Formula & Space group & System & experiment & Theory & Remark & Result \\
\hline
ScHf4N4 & I4/m & - & - & PBEsol & - & minimum optical phonon frequency ω_min at the Γ point (imaginary modes negative) 139.2 cm^-1 \\
Zr2PdGe2 & P4/mbm & neutral Ge-site vacancy (VGe), 30-atom cell, from the pure elements & - & MACE-MPA-0 (machine-learned potential) & - & defect formation enthalpy ΔHf 1.9 eV \\
Cd2SnGeAs4 & I-42m & neutral Sn vacancy, 32-atom cell & - & HISS & - & D(E) averaged from about 0.4 eV below to about 0.4 eV above EF 0.297 states/eV per atom \\
Sb2Se2Te & R3m & - & a = 4.112, c = 29.495 Å (diffraction) & rVV10 & - & lattice constant a 4.215 Å; lattice constant c 29.30 Å \\
KLi2As & Pmmn & (100) surface, 8.9 Å film & - & LDA & - & EA 2.8 eV \\
FeCoPt4Ni4 & P4mm & - & - & EAM (force field) & doubtful: it relaxed to a cell whose proportions differ from the given one's by over 8% & K0 206 GPa \\
ZnWO4 & P2/c & Co substituting for Zn, 1 in 8 & - & r²SCAN+rVV10 & - & net spin magnetisation per cell 3 Bohr magnetons; largest atomic spin magnetic moment 2.616 Bohr magnetons \\
Ba2AgO4 & I4/mmm & - & - & MS-PBEl & - & D(E) averaged from about 0.2 eV below to about 0.2 eV above EF 0.107 states/eV per atom \\
Co2FeSi & Fm-3m & Cr-for-Fe substitution (CrFe), 1 in 8 & - & vdW-DF2 & - & D(E) averaged from about 0.4 eV below to about 0.4 eV above EF 1.105 states/eV per atom; near-EF spin polarization -60.64 %; net spin magnetisation per cell 42.72 Bohr magnetons; largest atomic spin magnetic moment 2.773 Bohr magnetons \\
SnSeTe & P21/m & - & - & HSEsol & - & calculated bandgap 0.0 eV \\
TiSiC2 & Pmc21 & (110) surface, 11.4 Å film & - & HSE06 & - & specific surface energy 2.0 J/m2 \\
hcp Ba & P63/mmc & (10-10) surface, 3.8 Å film & Ba (bcc, Im-3m): work function 2.49 eV (polycrystal) & LDA & - & work function 2.5 eV \\